SnS₂ (space group R3̄m, no. 166), uniaxial [11̄00] strain of +2.4% | rev-vdW-DF2 | theoretical smallest direct gap: 0.935 eV; vs experiment: unstrained SnS2 (CdI2 type, P-3m1): smallest direct gap 2.88 eV (single crystal, forbidden direct transitions, optical absorption)
Ca₂ScIn₃O₈ (space group Cm, no. 8) | LDA | theoretical smallest direct gap: 2.459 eV
CS14 (space group R-3m), at 2 GPa | evGW0@r2SCAN | theoretical smallest direct gap: 4.378 eV
monoclinic KO3Cl (space group P21/m) | HSE06@PBE | theoretical smallest direct gap: 7.153 eV; vs experiment: band gap 8.0 eV (reflection and photoemission yield spectra)